Calculated properties

orthorhombic CaMgTi4O8 (No. 38) | TPSS (remark: doubtful: it includes the strain energy of another functional's geometry) | formation energy: -2.95 eV/atom
rhombohedral TaNbC2 (No. 166) | GGA-PBEsol | formation energy: -0.66 eV/atom
SnGeSb4Te8 (C2/m), sheet, 1 layer | vdW-DF-cx | formation energy: -0.10 eV/atom
monoclinic HfZrSe3Te (No. 6) | DFT-LDA | formation energy: -1.26 eV/atom
Sn3S2Se4 (Cm) | PBE+D3(BJ) | formation energy: -0.41 eV/atom
CdMg3SeTe2S (Pmm2) | DFT-LDA | formation energy: -0.92 eV/atom
rock-salt rubidium fluoride | SevenNet-0+D3(BJ) (machine-learned potential) | formation energy: -2.75 eV/atom; vs observed: formation enthalpy = -558 kJ/mol, or -2.89 eV/atom (298 K, thermochemical tables)
monoclinic Hf5NbC6 (No. 12) | PET-MAD-S 1.6 (machine-learned potential) | formation energy: -1.07 eV/atom
trigonal Zn5CdS6 (No. 157) | GGA-PBE | formation energy: -0.77 eV/atom
orthorhombic PtPdSi2 (No. 26) | rev-vdW-DF2 (remark: doubtful: it includes the strain energy of another functional's geometry) | formation energy: -0.56 eV/atom
trigonal MgZnO2 (No. 156) | PBE+D3(BJ) (remark: doubtful: it includes the strain energy of another functional's geometry) | formation energy: -2.07 eV/atom
rhombohedral W3CrMo2N6 (No. 146) | GGA-PBEsol | formation energy: -0.50 eV/atom
tetragonal CrMnTe2 (No. 123) | GGA-PBE | formation energy: 0.01 eV/atom
orthorhombic SrAg2Hg (No. 63) | RPBE (remark: doubtful: it includes the strain energy of another functional's geometry) | formation energy: -0.36 eV/atom
monoclinic RuCo5 (No. 12) | GGA-PBEsol | formation energy: 0.12 eV/atom
monoclinic IrNi2CuPtAl5 (No. 8) | WC (remark: doubtful: it includes the strain energy of another functional's geometry) | formation energy: -0.63 eV/atom
rhombohedral KLiTaNbO6 (No. 146) | SevenNet-0 (machine-learned potential) | formation energy: -2.56 eV/atom
YScNb2O8 (P2) | GGA-PBE (remark: doubtful: it includes the strain energy of another functional's geometry) | formation energy: -3.07 eV/atom
monoclinic CdBiO2Cl (No. 11) | r2SCAN+D3(BJ)-ATM | formation energy: -1.42 eV/atom
monoclinic Ga5N2Sb3 (No. 5) | MS2 (remark: doubtful: it includes the strain energy of another functional's geometry) | formation energy: -0.02 eV/atom
MnP-type palladium monogermanide | GGA-PBEsol | formation energy: -0.52 eV/atom
monoclinic MgZn3O4 (No. 6) | GGA-PBEsol | formation energy: -1.79 eV/atom
PtSeS (P21/c) | GGA-PBE (remark: doubtful: it relaxed to a cell whose proportions differ from the given one's by over 8%) | formation energy: -0.26 eV/atom
TiPt2Te2Se4, 2D form | PET-OMat-S (machine-learned potential) | formation energy: -0.55 eV/atom